{"compound": "BaGaSnH", "space_group": "P3m1", "method": "r2SCAN+rVV10", "calculated band gap [eV]": 0.6}
{"compound": "SnNaP", "space_group": "P63mc", "method": "r2SCAN meta-GGA", "calculated band gap [eV]": 0.9, "experiment": "optical gap = 0.95 eV (from a Tauc plot for an indirect gap, at an unstated temperature, by diffuse reflectance)"}
{"compound": "Cs2GeBr4", "space_group": "Cmcm", "method": "HSE06 hybrid DFT", "calculated band gap [eV]": 1.9}
{"compound": "CaTl2O2", "space_group": "R-3m", "method": "HSE06 hybrid DFT", "calculated band gap [eV]": 2.5}